With DFT (PBE), we obtain for Li2 O6 W1 Zr1 (R3) (-1.5% biaxial strain in the (0001) plane) a computed VBM–CBM gap of 3.2 eV.
With HSE06@PBE, we obtain for silica (C2/c) (-1.6% uniaxial strain along [001]) a computed VBM–CBM gap of 7.5 eV. When unstrained SiO2 (amorphous, fused silica) is measured, the band gap is 9.0 eV (298 K).
Calculations on Ge1 O6 Si2 (C2) with HSE03 yield a computed VBM–CBM gap of 6.5 eV.
Calculations on Cd2SeTe (C222) (C222 order) with HSE06@PBE yield a computed VBM–CBM gap of 1.2 eV.
With PBEsol+SOC, we obtain for In3 Lu1 (Pm-3m) a computed VBM–CBM gap of 0.0 eV. When In3 Lu1 (Pm-3m) is measured, the band gap is 0 eV (AuCu3 type, a metal, no gap).
With GW (G0W0 from PBE), we obtain for ordered Ge0.125Si0.875 (P-4m2) (-3% biaxial strain in the (001) plane, other dimensions held) a computed VBM–CBM gap of 0.8 eV.
Calculations on Al3 As3 In2 P2 (R3m) with hybrid DFT (HSE06) yield a computed VBM–CBM gap of 1.7 eV.
With HSE06@PBE, we obtain for ordered Ge0.5Sn0.5O2 (P-4m2) a computed VBM–CBM gap of 2.3 eV.
Calculations on C1 Ni3 Zn1 (Pm-3m) (+1% biaxial strain in the (001) plane) with DFT-LDA yield a computed VBM–CBM gap of 0.0 eV.
With GW (G0W0 from PBE), we obtain for Na2ClF (P4/mmm) a computed VBM–CBM gap of 8.7 eV.
With DFT (PBEsol), we obtain for CrCoCuPb (F-43m) a computed VBM–CBM gap of 0.0 eV.
Calculations on Hf1 O8 Sn3 (P2/m) with PBEsol+U yield a computed VBM–CBM gap of 1.3 eV.
Calculations on anatase-type SnO2 (I41/amd) with HSE06@PBE yield a computed VBM–CBM gap of 2.9 eV. Experimentally, SnO2 (P42/mnm) has a band gap of 3.6 eV (bulk).
Calculations on Ca1 Mn1 O2 S1 (P4/mmm) with DFT (PBE) yield a computed VBM–CBM gap of 0.0 eV.
Calculations on TaVN2 (P3m1) (-2% biaxial strain in the (0001) plane) with DFT-LDA yield a computed VBM–CBM gap of 0.0 eV.
With DFT (PBE), we obtain for Ga8P7Sb (Cm) a computed VBM–CBM gap of 0.4 eV.
With DFT (PBE), we obtain for Hf1 O9 Pb3 Ti2 (Pm) a computed VBM–CBM gap of 2.2 eV.
Calculations on GaAlO3 (Cm) (-1.6% biaxial strain in the (100) plane) with PBE0@PBE yield a computed VBM–CBM gap of 5.9 eV. In experiments on GaAlO3 (alloy, R-3c), the band gap is 6.45 eV (film, XPS energy-loss onset).
With GW (G0W0 from PBE), we obtain for Ruddlesden-Popper Sr2TiO4 (I4/mmm) a computed VBM–CBM gap of 3.9 eV. Measurements on it find a band gap of 3.33 eV (Ruddlesden-Popper n=1 layered perovskite, tetragonal, powder, UV-Vis diffuse reflectance).
With HSE06+D3(BJ), we obtain for Al1 As3 In2 (P-3m1) a computed VBM–CBM gap of 0.0 eV.
Calculations on Al2 As1 In6 N7 (Cm) (+3.38% shear strain between [001] and [010]) with DFT (PBE) yield a computed VBM–CBM gap of 0.0 eV.
Calculations on Au1 B2 C2 Li1 (P-3m1) with rev-vdW-DF2 yield a computed VBM–CBM gap of 0.0 eV.
With HSE06@PBE, we obtain for ordered InSe0.75S0.25 (P3m1) a computed VBM–CBM gap of 1.0 eV.
With TASK, we obtain for SnGeS4 (P2/m) (+6.75% shear strain between [010] and [001]) a computed VBM–CBM gap of 1.2 eV.
Calculations on Al1 B5 N6 (P-6m2) with r²SCAN+rVV10 yield a computed VBM–CBM gap of 3.6 eV.
With DFT (PBE), we obtain for Co3 Fe2 Ni3 (P-4m2) (-1.6% biaxial strain in the (001) plane) a computed VBM–CBM gap of 0.0 eV.
Calculations on Al2 Ir1 Rh1 (P4/mmm) with DFT (r2SCAN) yield a computed VBM–CBM gap of 0.0 eV.
With DFT (PBE), we obtain for SrGe2 (P-3m1) a computed VBM–CBM gap of 0.0 eV.
Calculations on GeSiO4 (I41md) with revPBE+D3(BJ) yield a computed VBM–CBM gap of 2.9 eV.
With hybrid DFT (HSE06), we obtain for Hf1 O8 Ti2 Zr1 (Pm) a computed VBM–CBM gap of 4.5 eV.
With HSE06@PBE, we obtain for a 2D form of zirconium disulfide (on the lattice of ZrSe2) a computed VBM–CBM gap of 2.0 eV.
Calculations on Li2 Nb1 O6 Ta1 (R3) (+0.75% biaxial strain in the (0001) plane) with HSE06@PBE yield a computed VBM–CBM gap of 5.4 eV.